Simulation summary

## CeMnPuO6 (P42nm)
r2SCAN+U shifted to the HSE06 gap results
index of refraction at 589 nm for light polarized perpendicular to the c-axis: 2.28
refractive index at 589 nm for light polarized along c: 2.69

## Li5YS4 (Immm)
r2SCAN shifted to the HSE06 gap results
refractive index at 589 nm for light polarized along a: 2.18
refractive index at 589 nm for light polarized along b: 2.16
refractive index at 589 nm for light polarized along c: 2.11

## KSbSeS (P-1)
r2SCAN+rVV10 shifted to the HSE06 gap results
refractive index for 589 nm light polarised at an angle of 18° to the b-axis: 2.37
n (λ = 589 nm, E at 32° to a): 2.99
refractive index at 589 nm at 10° to the c axis: 3.42

## MnThSe3 (Cmcm)
r2SCAN shifted to the HSE06 gap results
refractive index at 589 nm for light polarized along a: 3.34
refractive index at 589 nm for light polarized along b: 3.32
refractive index at 589 nm for light polarized along c: 3.30

## Ce(TeO3)2 (P21/c)
r2SCAN shifted to the HSE06 gap results
index of refraction at 589 nm almost perpendicular to the ab-plane: 2.32
refractive index at 589 nm for light polarized along b: 2.38
n (λ = 589 nm, E at 5° to a): 2.40

## InO (I4/mmm)
r2SCAN shifted to the HSE06 gap results
index of refraction at 589 nm for light polarized perpendicular to the c-axis: 2.20
refractive index at 589 nm for light polarized along c: 2.68

## Tl2Sr(SeO3)2 (C2/m)
r2SCAN+rVV10 shifted to the HSE06 gap results
refractive index at 589 nm at 19° to the c axis: 2.00
refractive index at 589 nm for light polarized along b: 2.08
n (λ = 589 nm, E at 41° to a): 2.13

## Nb2O5 (C2)
r2SCAN shifted to the HSE06 gap results
refractive index at 589 nm for light polarized along b: 2.34
n (λ = 589 nm, E at 9° to a): 2.51
index of refraction at 589 nm almost perpendicular to the ab-plane: 2.70
measured: Nb2O5 (B, C2/c): refractive index 2.64 (at 632.8 nm)

## Ba2CaC6O6N6 (R-3)
r2SCAN shifted to the HSE06 gap results
index of refraction at 589 nm for light polarized perpendicular to the c-axis: 1.96
refractive index at 589 nm for light polarized along c: 1.62

## NaLiBrCl (P63mc)
r2SCAN+rVV10 shifted to the HSE06 gap results
index of refraction at 589 nm for light polarized perpendicular to the c-axis: 1.65
refractive index at 589 nm for light polarized along c: 1.64

## Bi6ZrO8(PO4)2 (C2)
r2SCAN shifted to the HSE06 gap results
n (λ = 589 nm, E at 11° to a): 2.15
refractive index at 589 nm for light polarized along b: 2.20
refractive index at 589 nm at 54° to the c axis: 2.23

## C13H13ClFNO6 (P21)
r2SCAN+rVV10 shifted to the HSE06 gap results
refractive index at 589 nm for light polarized along b: 1.57
n (λ = 589 nm, E at 33° to a): 1.74
refractive index at 589 nm at 11° to the c axis: 1.78

## Sb2Te3 (C2/m)
r2SCAN+rVV10 shifted to the HSE06 gap results
refractive index at 589 nm for light polarized along b: 5.36
n (λ = 589 nm, E at 30° to a): 3.38
refractive index at 589 nm at 35° to the c axis: 6.55
measured: Sb2Te3 (trigonal, R-3m): refractive index 9

## Na3Fe5O9 (C2/c)
r2SCAN+U shifted to the HSE06 gap results
refractive index at 589 nm for light polarized along b: 1.99
refractive index at 589 nm at 43° to the c axis: 2.02
n (λ = 589 nm, E at 44° to a): 2.05

## KCuCdS2 (P2/c)
r2SCAN+rVV10 shifted to the HSE06 gap results
refractive index n at 589 nm for polarisation normal to (100): 2.23
refractive index at 589 nm for light polarized along b: 2.24
refractive index at 589 nm for light polarized along c: 2.30

## RbNbCl6 (C2/c)
r2SCAN+rVV10 shifted to the HSE06 gap results
RI (λ = 589 nm, ⊥ ab plane): 2.14
refractive index at 589 nm for light polarized along b: 2.16
refractive index at 589 nm for light polarized along a: 2.18

## NaRhSe2 (P-3m1)
r2SCAN shifted to the HSE06 gap results
index of refraction at 589 nm for light polarized perpendicular to the c-axis: 5.32
refractive index at 589 nm for light polarized along c: 4.09

## CaYCuTe3 (P21/m)
r2SCAN+rVV10 shifted to the HSE06 gap results
refractive index at 589 nm at 30° to the c axis: 3.11
n (λ = 589 nm, E at 42° to a): 3.38
refractive index at 589 nm for light polarized along b: 3.41

## CeNpN2Te (I4mm)
r2SCAN shifted to the HSE06 gap results
index of refraction at 589 nm for light polarized perpendicular to the c-axis: 3.49
refractive index at 589 nm for light polarized along c: 3.25

## Li3NdSe3 (R-3)
r2SCAN shifted to the HSE06 gap results
index of refraction at 589 nm for light polarized perpendicular to the c-axis: 2.37
refractive index at 589 nm for light polarized along c: 2.42

## RbAg3Se2 (C2/m)
r2SCAN shifted to the HSE06 gap results
RI at 589 nm (almost normal to the bc plane): 2.72
refractive index at 589 nm for light polarized along b: 2.83
refractive index at 589 nm at 7° to the c axis: 2.99

## Rh2O3(III)-type In2O3
r2SCAN shifted to the HSE06 gap results
refractive index at 589 nm for light polarized along a: 2.12
refractive index at 589 nm for light polarized along b: 2.10
refractive index at 589 nm for light polarized along c: 2.11
measured: In2O3 (Ia-3): refractive index 1.9985 (minimum-deviation prism); In2O3 (cubic, Tl2O3 type, Ia-3): refractive index 2.08 (at 589.3 nm)

## CsKPbF6 (P312)
r2SCAN shifted to the HSE06 gap results
index of refraction at 589 nm for light polarized perpendicular to the c-axis: 1.43
refractive index at 589 nm for light polarized along c: 1.42

## Rb3Tm2BiTe6 (C2/m)
r2SCAN+rVV10 shifted to the HSE06 gap results
RI (λ = 589 nm, ⊥ ab plane): 2.78
refractive index at 589 nm for light polarized along b: 3.14
refractive index at 589 nm for light polarized along a: 3.14

## CuSeO4 (P-1)
r2SCAN shifted to the HSE06 gap results
refractive index at 589 nm at 29° to the c axis: 1.77
n (λ = 589 nm, E at 44° to a): 1.78
refractive index for 589 nm light polarised at an angle of 39° to the b-axis: 1.92

## PbBi2Po4 (R-3m)
r2SCAN+rVV10 shifted to the HSE06 gap results
index of refraction at 589 nm for light polarized perpendicular to the c-axis: 2.87
refractive index at 589 nm for light polarized along c: 3.79

## SiTeI (C2/m)
r2SCAN+rVV10 shifted to the HSE06 gap results
refractive index at 589 nm for light polarized along c: 2.55
refractive index at 589 nm for light polarized along b: 3.01
refractive index n at 589 nm for polarisation normal to (100): 3.03

## EuAsO2I (P21/m)
r2SCAN shifted to the HSE06 gap results
refractive index at 589 nm at 6° to the c axis: 2.20
RI at 589 nm (almost normal to the bc plane): 2.29
refractive index at 589 nm for light polarized along b: 2.38

## Dy3CuSiS7 (P63)
r2SCAN shifted to the HSE06 gap results
index of refraction at 589 nm for light polarized perpendicular to the c-axis: 2.75
refractive index at 589 nm for light polarized along c: 2.65

## Cs2TcI2Br4 (I4/mmm)
r2SCAN+rVV10 shifted to the HSE06 gap results
index of refraction at 589 nm for light polarized perpendicular to the c-axis: 2.29
refractive index at 589 nm for light polarized along c: 2.55

## C38H30N2O2 (P-1)
r2SCAN+rVV10 shifted to the HSE06 gap results
refractive index at 589 nm at 29° to the c axis: 1.78
refractive index for 589 nm light polarised at an angle of 46° to the b-axis: 1.87
n (λ = 589 nm, E at 35° to a): 2.17

## C16H26N2S2 (P-1)
r2SCAN+rVV10 shifted to the HSE06 gap results
n (λ = 589 nm, E at 34° to a): 1.60
refractive index at 589 nm at 43° to the c axis: 1.81
refractive index for 589 nm light polarised at an angle of 27° to the b-axis: 1.91